DFT results

TlGa₄As₃S₂ (P4̄m2) | r2SCAN+rVV10 | cell volume per atom: 22.9 Å3/atom
Pt₂ZrSn (Fm3̄m) | r2SCAN | cell volume per atom: 18.3 Å3/atom
CsAlMo₂O₈ (P3̄m1) | r2SCAN | cell volume per atom: 18.1 Å3/atom; vs experiment: volume = 17.87 Å³/atom (diffraction)
Rb₃Cd₂Cl₂F₅ (I4/mmm) | r2SCAN | cell volume per atom: 20.8 Å3/atom
Li₂PtF₆ (P312) | r2SCAN | cell volume per atom: 10.9 Å3/atom; vs experiment: Li2PtF6 (P21/c): volume = 11.02 Å³/atom (diffraction)
CeS (Fm3̄m) | PBE | cell volume per atom: 23.0 Å3/atom; vs experiment: volume = 24.11 Å³/atom (diffraction)
LiCuNb2S4 (R-3m) | r2SCAN | cell volume per atom: 15.7 Å3/atom
KH₄F₅ (P4/nbm) | r2SCAN+rVV10 | cell volume per atom: 11.9 Å3/atom
CaYbNi₄ (F4̄3m) | r2SCAN+rVV10 | cell volume per atom: 14.6 Å3/atom
InCrO₄Cl (C2/m) | r2SCAN+rVV10 | cell volume per atom: 16.5 Å3/atom
TbNiC₂ (Amm2) | r2SCAN | cell volume per atom: 12.2 Å3/atom
YIn(PO4)2 (I-4m2) | r2SCAN | cell volume per atom: 11.5 Å3/atom
LaScGe (I4/mmm) | r2SCAN | cell volume per atom: 26.1 Å3/atom
AcIr₂B₂ (Fddd) | PBE | cell volume per atom: 16.1 Å3/atom
Cs2HfF6 (P-3m1) | r2SCAN+rVV10 | cell volume per atom: 18.8 Å3/atom; vs experiment: volume = 19.65 Å³/atom (diffraction)
HfZr2 (C2/m) | r2SCAN | cell volume per atom: 22.7 Å3/atom